We ran r²SCAN+rVV10 on chalcopyrite CdSiAs<sub>2</sub> (I-42d) and found that its calculated electronic band gap is 1.15 eV. In experiments on it, the band gap is 1.55 eV.
We ran PBEsol on VRe3C2 (P63/mmc) and found that its mass density is 15.72 g/cm³, its energy above the convex hull of competing phases is 71 meV atom⁻¹ and its density of states at the Fermi energy is 0.50 per eV per atom.